* Ca2MgCoRh intermetallic (space group C2/c): DFT-HSE06 (remark: doubtful) volume per atom 22.5 A^3/atom
* Pb2SeTe (space group I41/amd): DFT-PBEsol volume per atom 30.8 A^3/atom
* VRuCoGa (space group P4mm): PET-OMat-S (machine-learned potential) volume per atom 12.9 A^3/atom
* SrSbO2Cl (space group P21/m): SevenNet-0 (machine-learned potential) volume per atom 22.1 A^3/atom
* Fe3CoNi2Ge3 (space group Amm2): DFT-r2SCAN volume per atom 12.5 A^3/atom
* aragonite calcium carbonate: PET-OMat-S (machine-learned potential) volume per atom 11.7 A^3/atom [observed: volume = 11.35 Å³/atom (diffraction)]
* Y3Ru2Au intermetallic (space group P4/mmm): SevenNet-l3i5 (machine-learned potential) volume per atom 21.3 A^3/atom
* ScPtIn2 intermetallic (space group Cmcm): DFT-PBEsol volume per atom 20.2 A^3/atom
* BaSrZrMnO6 (space group F-43m): MACE-MPA-0 (machine-learned potential) (remark: not the ground state) volume per atom 13.3 A^3/atom
* rocksalt yttrium monotelluride (space group Fm-3m): r2SCAN+SOC volume per atom 29.3 A^3/atom [observed: volume = 28.30 Å³/atom (diffraction)]
* SrCo2N2 (space group I4/mcm): DFT-HSE06 volume per atom 14.8 A^3/atom
* HgZn4SeTe4 (space group R3m): PET-OMat-S+D3(BJ) (machine-learned potential) volume per atom 28.4 A^3/atom
* Cs2GeCl4Br2 (space group I4/mmm): PET-OMAD-S (machine-learned potential) volume per atom 30.8 A^3/atom
* delafossite ScCuO2 (space group R-3m): MACE-MPA-0 (machine-learned potential) volume per atom 13.1 A^3/atom [observed: volume = 12.75 Å³/atom (diffraction)]
* RuRh2Pd intermetallic (space group R-3m): DFT-r2SCAN volume per atom 14.0 A^3/atom
* CaPd2SiP (space group I4mm): DFT-PBEsol volume per atom 16.6 A^3/atom
* chromium phosphorus tetrasulfide (space group C2/m): r2SCAN+rVV10 volume per atom 20.3 A^3/atom [observed: CrPS4 (C2): volume = 20.16 Å³/atom (diffraction)]
* BaSr2RuO5 (space group Imm2): SevenNet-0 (machine-learned potential) volume per atom 15.8 A^3/atom
* HfPtS3Se (space group Pm): DFT (LDA) volume per atom 19.8 A^3/atom
* Y2PdAu3Zn10 (space group Cm): DFT-PBEsol volume per atom 17.1 A^3/atom
* copper(II) tantalate (space group Imm2): DFT-r2SCAN volume per atom 12.1 A^3/atom
* hafnium tungsten oxide (HfWO4) (space group P4/nmm): PET-OMat-S (machine-learned potential) volume per atom 10.8 A^3/atom
* yttrium scandium aluminum nitride (YScAlN3) (space group Cm): DFT-PBEsol volume per atom 11.5 A^3/atom
* BiInSe3 (space group Pnma): DFT-r2SCAN volume per atom 28.3 A^3/atom
* Cd4HgTe5 (space group Cm): PET-OMat-S (machine-learned potential) volume per atom 36.5 A^3/atom
* MgZrSc5Sn intermetallic (space group Amm2): DFT-r2SCAN volume per atom 23.2 A^3/atom
* SrCa2Zn3 (space group P4/mmm): DFT-r2SCAN volume per atom 25.9 A^3/atom
* La3IrNi2Zn3 intermetallic (space group P-62m): SevenNet-0 (machine-learned potential) volume per atom 20.1 A^3/atom
* LaCdInGaAl4 (space group P4mm): DFT-PBEsol volume per atom 21.5 A^3/atom
* Zr2IrPtCu2Al2 (space group P-4m2): SevenNet-0 (machine-learned potential) (remark: doubtful: it relaxed to a cell whose proportions differ from the given one's by over 8%) volume per atom 15.9 A^3/atom
* mercuric sulfide (space group Pmmn): DFT-r2SCAN volume per atom 28.5 A^3/atom [observed: HgS (F-43m): volume = 25.05 Å³/atom (diffraction)]
* RaCaScSbO6 (space group F-43m): DFT-HSE06 volume per atom 13.6 A^3/atom